{"formula": "V4NiGa", "sg": "Cmmm", "case": "(100) surface, 3.9 Å film", "xc": "DFT (PBEsol)", "surface energy per unit area [J/m^2]": 2.5}
{"formula": "Nb2Ru", "sg": "No. 164", "xc": "PET-OMat-S (machine-learned potential)", "K0 [GPa]": 211}
{"formula": "B2 FeAl", "xc": "vdW-DF", "density of states within about 0.4 eV of the Fermi energy [states/eV per atom]": 1.201, "near-EF spin polarization [%]": -65.78, "largest on-site spin moment [μB]": 0.736, "experimental value": "ordered moment = 0 μB (for Fe)"}
{"formula": "MnNiS4", "case": "As substituting for S (next to 1 Mn and 2 Ni) in a sheet, 1 in 24", "xc": "DFT (PBEsol)", "substitution energy E_sub [eV]": 0.8}
{"formula": "V5BGe3", "sg": "No. 193", "xc": "DFT (PBEsol)", "density of states within about 0.4 eV of the Fermi energy [states/eV per atom]": 0.731}
{"formula": "HfTi2Al4", "sg": "No. 139", "xc": "r2SCAN meta-GGA", "E_form [eV/atom]": -0.4}
{"formula": "V7Pd", "sg": "Im-3m", "xc": "r2SCAN meta-GGA", "remark": "doubtful: the average over energy may be far from the value at the Fermi level itself, and can even change the other way", "density of states within about 0.4 eV of the Fermi energy [states/eV per atom]": 1.239}
{"formula": "(100) LaPdZnGe2 surface", "sg": "No. 119", "case": "8.4 Å film", "xc": "HSE06 hybrid DFT", "remark": "doubtful: it includes the strain energy of another functional's geometry", "surface energy per unit area [J/m^2]": 1.3}
{"formula": "TiNbWAl5", "sg": "No. 123", "case": "tantalum replacing tungsten, 1 in 4", "xc": "OFR2", "density of states within about 0.4 eV of the Fermi energy [states/eV per atom]": 0.510}
{"formula": "ordered GaTe0.625Se0.375", "sg": "No. 6", "xc": "PBEsol0", "calculated band gap [eV]": 1.7}
{"formula": "Ta2Sn4Pt2PSe15", "sg": "No. 156", "case": "far pair", "xc": "DFT-LDA", "density of states within about 0.4 eV of the Fermi energy [states/eV per atom]": 0.328}
{"formula": "SbSeBr", "sg": "P3m1", "xc": "optB86b-vdW", "atomic volume [Å³/atom]": 30}
{"formula": "Fe3Al4", "sg": "No. 12", "case": "gold replacing iron (next to 8 Al and 4 Fe), 11.1% Au", "xc": "DFT (PBEsol)", "a [Å]": 10.06, "lattice parameter b [Å]": 7.622, "c-axis length [Å]": 7.727, "mean distance between the dopant and its 12 nearest neighbours [Å]": 2.657, "relative change in volume per atom [%]": 3.400}
{"formula": "(001) SrAu3Sn3 surface", "sg": "No. 59", "case": "9.5 Å film", "xc": "SevenNet-0 (machine-learned potential)", "surface energy per unit area [J/m^2]": 0.3}
{"formula": "(11-20) HfTaNb2C4 surface", "sg": "No. 160", "case": "4.8 Å film", "xc": "HSE06 hybrid DFT", "calculated band gap [eV]": 0.0}
{"formula": "VMoB2", "sg": "Pmc21", "xc": "SevenNet-0 (machine-learned potential)", "vt (polycrystal) [km/s]": 3.516, "Debye temperature from elastic constants [K]": 550.3}